- VSnSe₄, ultrathin sheet, -1.6% in-plane biaxial strain: DFT-PBEsol calculated band gap 0.00 eV
- trigonal ordered Ga₀.₇₅Al₀.₂₅As (P3m1), +0.75% strain applied along the [0001] axis: DFT-PBE energy relative to the unstrained cell 0.523 meV/atom, uniaxial stress, positive in tension 0.967 GPa
- rhombohedral Cu₇Al (R3̄m): DFT-PBEsol density of states within about 0.2 eV of the Fermi level 0.305 states/eV per atom
- hexagonal TaNbTiN₃ (P6̄m2), +1% strain applied along the [112̄0] axis: DFT-PBE volume 10.4 Å³/atom
- rhombohedral AlGaZnO₄ (R3m): DFT-PBE (remark: doubtful: it includes the strain energy of another functional's geometry) formation energy -2.03 eV/atom
- hexagonal WMoS₂Se₂ (P6̄m2): PET-OMat-S (machine-learned potential) (remark: doubtful: it includes the strain energy of another functional's geometry) formation energy -0.72 eV/atom
- trigonal CdHgZnTe₃ (P3m1), biaxially strained by -3.6% in the (0001) plane: DFT-PBEsol energy relative to the unstrained cell 21.21 meV/atom, mean in-plane stress, positive in tension -3.003 GPa
- orthorhombic Ga₄As₃Bi (Pmm2): DFT-PBEsol volume 24.7 Å³/atom
- trigonal ordered Mg₀.₅Zn₀.₅Te (P3m1): PBEsol+U calculated smallest direct gap 1.339 eV
- rock salt niobium(III) nitride, lattice parameters set to HfN values: rev-vdW-DF2 calculated band gap 0.00 eV [expt.: unstrained NbN (Fm-3m): band gap = 0 eV (a metal, no gap)]
- tetragonal RuCoNi (I4mm): DFT-r2SCAN (remark: doubtful) magnetic moment 0.92 μB/atom
- rhombohedral Ti₅CN₄ (R3̄m), biaxially strained by +2% in the (0001) plane: GFN1-xTB (tight binding) volume 9.6 Å³/atom
- tetragonal CoNiAl₂ (P4/mmm), +2.4% biaxial (100) strain at constant perpendicular cell length: PET-OMAD-S (machine-learned potential) (remark: without LO-TO splitting) highest zone-center phonon 342 cm-1
- rhombohedral BST 50/50 (R3m), biaxially strained by -2% in the (0001) plane: TASK calculated band gap 2.78 eV [expt.: Ba0.5Sr0.5TiO3 (alloy, Pm-3m): optical gap = 3.96 eV (film)]
- monoclinic RuCoNiGe₆ (C2): DFT-PBEsol volume 15.4 Å³/atom
- trigonal Ga₂AlP₃ (P3m1), biaxially strained by -1% in the (112̄0) plane: DFT-PBE volume 20.6 Å³/atom
- orthorhombic Ga₄NAs₃ (Cmmm): revTPSS calculated band gap 0.00 eV
- monoclinic ordered In₀.₅Ga₀.₅N (Cm): DFT (LDA) electron effective mass 0.09 m_e
- tetragonal BNT (P4mm), 8 GPa: GLLB-SC (remark: doubtful) electron effective mass 0.90 m_e
- HgZn5Te6 (Pm): PET-OMat-S (machine-learned potential) lowest optical phonon at the zone centre (negative if imaginary) 21.72 cm⁻¹
- orthorhombic La₂ZnPbSi₂ (Imm2): DFT-PBEsol density 7.063 g/cm³, mean distance to the nearest neighbour 2.691 Å, lattice constant a 4.254 Å, lattice constant b 4.500 Å, lattice constant c 14.90 Å, mean distance from the Zn site to its 3 nearest neighbours 2.362 Å
- rhombohedral Ni₃Cu₃Sn₂ (R3m): MACE-MPA-0 (machine-learned potential) lowest optical phonon at the zone centre (negative if imaginary) 46.79 cm⁻¹
- monoclinic Co₆HfZr₂Si₆ (C2/m), +1.5% strain applied along the [100] axis: DFT (LDA) density of states within about 0.4 eV of the Fermi level 0.599 states/eV per atom, energy relative to the unstrained cell 2.594 meV/atom, uniaxial stress, positive in tension 4.378 GPa
- tetragonal Fe₂Co₂MnNi (P4/mmm), lattice parameters set to Fe₂Co₂PtNi values: DFT-PBE density of states within about 0.2 eV of the Fermi level 0.877 states/eV per atom, spin polarisation near the Fermi level -60.74 %, largest spin moment on one atom 3.239 μB
- rhombohedral ordered PbS₀.₇₅Se₀.₂₅ (R3̄m), 1.5 GPa: DFT-PBE lattice constant a 4.245 Å, lattice constant c 41.60 Å, density 7.702 g/cm³, mean distance to the nearest neighbour 2.992 Å
- orthorhombic Ta₂V₃CN₄ (Amm2): PET-OMat-S (machine-learned potential) volume 9.7 Å³/atom
- monoclinic Si₄GeC₂Sn (Pm): DFT-PBE density of states within about 0.2 eV of the Fermi level 0.251 states/eV per atom
- InAlSb2 (P-4m2), +4.5% shear strain between [001] and [110]: DFT (LDA) (remark: without LO-TO splitting) highest zone-center phonon 314 cm-1
- Ba3Ti2SnO9 (Cm), on the lattice of Pb3Ti2SnO9: mBJ (remark: doubtful) electron effective mass 1.43 m_e
- monoclinic Ga₄Al₂PAs₅ (Cm): PW91 volume 23.3 Å³/atom
- orthorhombic Ba₄AlFeNb₂O₁₂ (Amm2), +4.5% strain applied along the [010] axis: CHGNet 0.3.0 (machine-learned potential) energy relative to the unstrained cell 14.16 meV/atom, uniaxial stress, positive in tension 7.351 GPa
- epsilon-Ti2N (P42/mnm), +0.5% biaxial strain in the (001) plane: DFT-PBE strain normal to the (001) plane -0.234 %